Computed values

Calculations on the (010) surface of Cs2Cu2SSe in Amm2 (10.7 Å film) with vdW-DF3-opt1 yield an electron affinity of 1.6 eV.

Calculations on La4AgZn3 in P4/mmm with r²SCAN yield a lattice constant a of 3.788 Å and a lattice constant c of 14.94 Å.

With HSE, we obtain for Ba2LaRuO6 in R-3 a calculated widest gap near the Fermi level of 2.273 eV, a calculated gap between filled and empty levels of 2.273 eV and a largest spin moment on one atom of 1.718 μB. In experiments on Ba2LaRuO6 (P-1), the ordered moment is 1.96 μB (powder, for Ru, neutron diffraction).

With LDA, we obtain for a Sn dopant on a Ge site in GeSi5 in Amm2 (1-in-12 replacement) (remark: doubtful: it includes the strain energy of another functional's geometry) a substitution energy of 0.5 eV.

Calculations on a neutral Cu interstitial in H4MnO2Cl2 in C2/m (periodic cell with 36 atoms) with r²SCAN (remark: not the ground state) yield a largest shift of a host atom of 1.072 Å.

With GGA-PBEsol, we obtain for Ta substituting for In in wurtzite InAs in P63mc (1 in 18) (remark: doubtful) a net spin moment of the cell of 0.419 μB and a largest spin moment on one atom of 0.178 μB.

With mBEEF, we obtain for Nb2TaV2Al in C2/m a formation energy of -0.1 eV per atom.

With MS0, we obtain for a (110) slab of Nb2Te3 in P21/m (slab thickness = 9.5 Å) an electron affinity of 3.6 eV.

Calculations on a (010) slab of Au2ZnAl2 in Pmmn (slab thickness = 6.5 Å) with SOGGA yield a calculated band gap of 0.0 eV.

With WC, we obtain for HfTa2MoC4 in I-4m2 a density of states within about 0.4 eV of the Fermi level of 0.379 states/eV per atom.

Calculations on a (110) slab of HfZr2Cu in P4/mmm (slab thickness = 6.7 Å) with HISS yield a work function of 3.8 eV.

With optB88-vdW, we obtain for Ca5PdAg4 in P4/mmm (remark: doubtful: it includes the strain energy of another functional's geometry) a formation energy of -0.5 eV per atom.

Calculations on a (11-20) slab of LiLuSTe in P3m1 (slab thickness = 12.2 Å) with HISS+SOC yield an ionization potential of 5.7 eV.

Calculations on a (001) slab of Fe2Co in Fmmm (slab thickness = 11.9 Å) with PET-OMat-S (machine-learned potential) yield a surface energy of 2.5 J/m².

Calculations on a (11-20) slab of Ba2AuP in R3m (slab thickness = 4.6 Å) with LDA yield an ionization potential of 3.3 eV.

Calculations on a neutral As interstitial in BeAs2 in P21/c (48-atom cell) with r2SCAN+rVV10 yield a calculated widest gap near the Fermi level of 0.606 eV and a calculated gap between filled and empty levels of 0.606 eV.